DFT results

r²SCAN predicts that AuCu2In in I-4m2 has a V/N of 15 Å³ per atom. r²SCAN+D3(BJ) gives orthorhombic ordered Ta$_3$Te$_{1.5}$S$_{0.5}$ in No. 38 (ε = -3% along [010], all other strain components zero) (remark: without LO-TO splitting) a highest optical phonon frequency at Γ of 302 cm^-1. r²SCAN gives tetragonal SnSi$_2$ in No. 119 a length of lattice vector a of 4.105 Å, a cell length c of 17.53 Å, a mass per unit volume of 3.932 g/cm^3, an average distance from each atom to its closest neighbor of 2.493 Å, a shortest Si–X distance (X in the first shell) of 2.419 Å and a longest Si–neighbour distance in the first coordination sphere of 2.578 Å. HSE06+D3(BJ) predicts that CuC4N2H4Cl2 in C2/m (at 6 GPa) has a frequency of the lowest Γ-point optical mode (negative values denote imaginary frequencies) of 126.2 cm^-1. WC predicts that monoclinic Na$_2$In$_3$Br$_5$ in No. 12 (remark: doubtful: it includes the strain energy of another functional's geometry) has a ΔH$_f$ of -1.1 eV atom⁻¹. rVV10 predicts that monoclinic titanium trisulfide in No. 11 has a ΔH$_f$ of -1.1 eV atom⁻¹. HSE predicts that cubic NaAuTe in No. 216 has a V/N of 25 Å³ per atom. Experimentally, NaAuTe (P63/mmc) has a volume of 25.54 Å³/atom (diffraction). evGW0@r²SCAN gives tetragonal BSi$_2$As in No. 122 (+0.75% (001) biaxial strain) a calculated direct band gap of 0.652 eV. GGA-PBEsol predicts that zinc-blende manganese mononitride in No. 216 (remark: without LO-TO splitting) has a highest optical phonon frequency at Γ of 515 cm^-1. PBEsol+D3(BJ) gives AgLiHgSiS4 in I-4 (on the lattice of AgLiHgSiSe4) a calculated band-gap energy of 0.9 eV. LDA predicts that monoclinic LaYSc$_2$Au$_4$Ga$_4$ in No. 12 (remark: doubtful: it includes the strain energy of another functional's geometry) has a ΔH$_f$ of -0.8 eV atom⁻¹. r²SCAN gives scheelite strontium tungstate in No. 88 (ε_[110] = +1.5%, uniaxial) a V/N of 15 Å³ per atom. GGA-PBEsol gives BaMnGe in P4/nmm a magnetic moment per atom of 0.8 μB per atom. MACE-MPA-0 (machine-learned potential) gives trigonal MoGeAs in No. 153 a frequency of the lowest Γ-point optical mode (negative values denote imaginary frequencies) of -29.05 cm^-1. HSE gives tetragonal ordered NaIn$_{0.5}$Al$_{0.5}$Se$_2$ in No. 82 (in the Ag$_2$InAlSe$_4$ lattice) (remark: without LO-TO splitting) a highest optical phonon frequency at Γ of 377 cm^-1. r²SCAN predicts that cubic WRu in No. 221 has a calculated band-gap energy of 0.0 eV. Measurements on WRu (phase not stated) find a band gap of 0 eV (a metal, no gap). GGA-PBEsol predicts that trigonal PbGe$_{12}$Si$_3$ in No. 156 has a V/N of 23 Å³ per atom. r²SCAN predicts that orthorhombic CdPb$_2$S$_3$ in No. 71 (+0.8% (001) biaxial strain) has a longest S–neighbour distance in the first coordination sphere of 3.057 Å and an out-of-plane strain ε$_⊥$ for the (001) orientation of -0.628 %. PBEsol+D3 predicts that AuIn2AsTe2 in I-4m2 (remark: without LO-TO splitting) has a highest optical phonon frequency at Γ of 215 cm^-1. r²SCAN predicts that CdSiN2 in I-42d has a V/N of 12 Å³ per atom. LDA predicts that orthorhombic Ta$_2$AlCo$_5$ in No. 21 (ε_[100] = -1.2%, uniaxial) has a density of states within about 0.2 eV of the Fermi energy of 1.017 states/eV per atom, an electron spin polarization in an energy window around E$_F$ of -20.80 % and a maximum atom-resolved spin moment of 0.782 Bohr magnetons. HSE predicts that monoclinic indium germanate (+2.4% [100]/[010] shear strain) has a calculated band-gap energy of 3.9 eV. As measured, unstrained In2Ge2O7 (C2/m) has a band gap of 4.43 eV. rMGGAC gives rhombohedral Bi$_2$S$_2$Se in No. 166 (ε_[1-100] = -0.8%, uniaxial) a calculated direct band gap of 1.463 eV. HISS gives D022 VPd$_3$ (under biaxial strain of +2% in the (001) plane, other dimensions fixed) a density of states within about 0.2 eV of the Fermi energy of 0.263 states/eV per atom, an electron spin polarization in an energy window around E$_F$ of -31.95 % and a maximum atom-resolved spin moment of 2.497 Bohr magnetons.